Simulation summary

PBEsol predicts that CoNiRu (P2$_1$/m, monoclinic) has a computed bandgap of 0.00 eV.

PBE0@PBE gives CdAl2SO3 (R-3m) a computed bandgap of 3.60 eV.

PBE+D3(BJ) gives Te2Se (C2) (remark: doubtful: the gap is so narrow that the bands may be crossed or inverted) a computed bandgap of 0.12 eV.

HSE06 gives Ni3Pb2S2 (R-3m) a computed bandgap of 0.00 eV.

HSE06@PBE gives the (100) face of GeSi$_5$ (I$\bar{4}$m2, tetragonal) (slab thickness 3.9 Å, H-passivated) a computed bandgap of 2.88 eV.

GW (G0W0 from PBEsol) predicts that Li$_2$MoO$_6$Ti (R3, rhombohedral) has a computed bandgap of 4.05 eV.

HSE06@PBE gives Ga3Al3As2N4 (Cm) a computed bandgap of 2.65 eV.

PBE predicts that Al$_2$As$_3$In$_4$N$_3$ (Cm, monoclinic) has a computed bandgap of 0.00 eV.

HSE06 gives the (10-10) surface of wurtzite InN (P63mc) (6.1 Å film) a computed bandgap of 1.34 eV. Experiment gives bulk InN (P63mc) a band gap of 0.7 eV (approximate).

PBE predicts that the (100) face of Al$_4$CuRu (P2$_1$/m, monoclinic) (8.2 Å thick film) has a computed bandgap of 0.00 eV.

PBE+D3(BJ) gives a freestanding sheet of PtS$_2$ (P$\bar{3}$m1, trigonal) (3-layer stack) a computed bandgap of 0.59 eV. When PtS2 (P-3m1) is measured, the optical gap is 1.6 eV (nanostructure, 1 layer).

HSE06@PBE gives AlBN$_2$ (P3m1, trigonal) a computed bandgap of 5.55 eV.

HSE06 gives the (110) face of BNaS$_2$ (P2$_1$/c, monoclinic) (8.5 Å thick film) a computed bandgap of 3.13 eV.

vdW-DF-cx predicts that the (010) face of CdSb (Pbca, orthorhombic) (12.2 Å thick film) has a computed bandgap of 0.40 eV. When bulk CdSb (Pbca) is measured, the band gap is 0.46 eV (298 K).

PBE gives Al$_4$Cu (Immm, orthorhombic) a computed bandgap of 0.00 eV.

LDA gives MgWO4 (I41/amd) a computed bandgap of 4.16 eV. When MgWO4 (P2/c) is measured, the optical gap is 4.17 eV (at an unstated temperature, by ultraviolet–visible spectroscopy, on a sample made by solid-state reaction).

PBEsol predicts that CuAl2-type CrSb$_2$ (I4/mcm, tetragonal) has a computed bandgap of 0.00 eV. In experiments on CrSb2 (Pnnm), the band gap is 0.14 eV (200 to 260 K, thermal gap, resistivity versus temperature).

rSCAN gives the (110) face of galena (PbS) (12.7 Å thick film) a computed bandgap of 1.42 eV. Experiment gives bulk PbS (NaCl type, Fm-3m) a band gap of 0.42 eV (300 K, direct).

r²SCAN predicts that a (100)-oriented film of Sb$_2$Th (approximately 9 Å thick, with P on the outermost Sb sites) has a computed bandgap of 0.00 eV.

PBEsol predicts that TaW (Cmmm, orthorhombic) has a computed bandgap of 0.00 eV.

PBE predicts that the (100) surface of Al3B2P5 (Imm2) (5.4 Å film) (remark: doubtful: the gap is so narrow that the bands may be crossed or inverted) has a computed bandgap of 0.09 eV.

LDA predicts that ordered GaS$_{0.25}$Se$_{0.75}$ (Cm, monoclinic) has a computed bandgap of 0.92 eV.

r2SCAN+rVV10 gives a freestanding sheet of GeS$_2$Se$_2$Sn (Pm, monoclinic) (3-layer stack) a computed bandgap of 0.29 eV.

HSE06@PBE gives CaY2Te2Se2 (P2/m) a computed bandgap of 1.74 eV.